First-principles data

- GeSiO<sub>4</sub> (P2<sub>1</sub>, monoclinic): MACE-MPA-0 (machine-learned potential) volume 15.9 Å³/atom
- AuGaNBr (R3m, rhombohedral): DFT-r2SCAN density of states within about 0.2 eV of the Fermi level 0.317 states/eV per atom
- Hg<sub>4</sub>STe<sub>2</sub>Se (Pmm2, orthorhombic): Stillinger-Weber (force field) shear modulus (Hill average) 16.00 GPa, Young's modulus (Hill average) 43.24 GPa, Poisson's ratio (Hill average) 0.352, longitudinal speed of sound in a polycrystal 2.938 km/s, transverse speed of sound in a polycrystal 1.405 km/s, elastic Debye temperature 151.5 K
- NbReS<sub>2</sub>Te<sub>2</sub> (P-6m2, hexagonal): DFT-PBE (remark: doubtful: it includes the strain energy of another functional's geometry) formation energy -0.39 eV/atom
- InGa<sub>2</sub>AlSb<sub>4</sub> (R3m, rhombohedral): r2SCAN+rVV10 (remark: doubtful: the gap is so narrow that the bands may be inverted) electron effective mass 0.02 m_e
- H<sub>2</sub>PbAlO<sub>2</sub>F<sub>3</sub> (P-1, triclinic), (001)-plane biaxial strain: -2.4%: DFT-PBE lattice constant a 4.927 Å, lattice constant b 6.318 Å, lattice constant c 7.037 Å, density 5.364 g/cm³, mean distance to the nearest neighbour 1.472 Å, shortest distance from O to its first shell of neighbours 0.984 Å [observed: H2PbAlO2F3 (P-1): a = 6.27, b = 6.821, c = 5.057 Å (X-ray diffraction, on the paper's own axes); unstrained H2PbAlO2F3 (artroeite, P-1): density = 5.36 g/cm³ (single crystal, specific gravity)]
- Ho<sub>2</sub>FeSe<sub>4</sub> (Fd-3m, cubic): DFT-PBE formation energy -1.56 eV/atom
- Ag<sub>5</sub>Cl<sub>3</sub>I<sub>2</sub> (Immm, orthorhombic), (001)-plane biaxial strain: +3%: HSE06@PBE calculated smallest direct gap 1.772 eV
- Ta<sub>2</sub>Nb<sub>3</sub>C<sub>2</sub>N<sub>3</sub> (Amm2, orthorhombic): DFT-PBEsol (remark: doubtful: it includes the strain energy of another functional's geometry) formation energy -0.93 eV/atom
- lanthanum aluminate (I4/mcm, tetragonal): PBE0@PBE calculated band gap 5.97 eV [observed: LaAlO3 (R-3c): band gap = 5.6 eV (single crystal, optical measurement)]
- CaZnSSe (P3m1, trigonal): DFT (LDA) electron effective mass 0.19 m_e
- Sr<sub>2</sub>HfPbO<sub>6</sub> (P4/mmm, tetragonal): r2SCAN+rVV10 electron effective mass 0.24 m_e